{"formula": "pentamagnesium digallide", "sg": "C2/c", "xc": "MACE-MPA-0 (machine-learned potential)", "cell volume per atom [Å^3/atom]": 20.7, "experiment": "Mg5Ga2 (Ibam): volume 20.68 Å³/atom (diffraction)"}
{"formula": "(11-20) hexagonal hafnium diboride surface", "case": "film 6.3 angstroms in thickness", "xc": "DFT (r2SCAN)", "average distance from each atom to its closest neighbor [Å]": 1.994, "geometric slab thickness excluding atomic radii [Å]": 4.836, "shortest interatomic distance [Å]": 1.746}
{"formula": "Ta₃W₂Mo₂P₇", "sg": "P3m1", "case": "Ti_W (site 1 of 2), sublattice concentration 1/6", "xc": "hybrid DFT (HSE06)", "density of electronic states g(E) within roughly 0.4 eV on either side of the Fermi level [states/eV per atom]": 0.297}
{"formula": "(11-20) InGaTe surface", "sg": "P3m1", "case": "film 4.2 angstroms in thickness", "xc": "HSE12", "calculated band gap Eg [eV]": 0.81}
{"formula": "PtPd₁₄Bi", "sg": "Amm2", "case": "Pt_Pd[0] (site 2 of 7), 32-atom supercell", "xc": "r2SCAN+SOC", "density of electronic states g(E) within roughly 0.4 eV on either side of the Fermi level [states/eV per atom]": 1.398}
{"formula": "CsCaP", "sg": "P4/nmm", "case": "Pᵢ[0], 48-atom supercell", "xc": "DFT (r2SCAN)", "calculated largest energy gap near the Fermi level [eV]": 1.323, "calculated E_LUMO − E_HOMO [eV]": 0.323}
{"formula": "TiTa₂VSi₈", "sg": "C2", "case": "Hᵢ[0], 36-atom cell, chemical potentials of the pure elements", "xc": "DFT (PBEsol)", "formation enthalpy [eV]": 1.15}
{"formula": "cadmium silicon diphosphide", "sg": "I-42d", "xc": "DFT (r2SCAN)", "E_f [eV atom⁻¹]": -0.29, "experiment": "formation enthalpy -108.8 kJ/mol, or -0.2819 eV/atom"}